Calculations on chalcopyrite copper gallium disulfide with PBE yield a volume of 19.2 Å³ per atom. In the lab, it shows a volume of 18.75 Å³/atom (diffraction). With LDA, we obtain for monoclinic Cd4SSe3 [Cm] a volume of 26.1 Å³ per atom.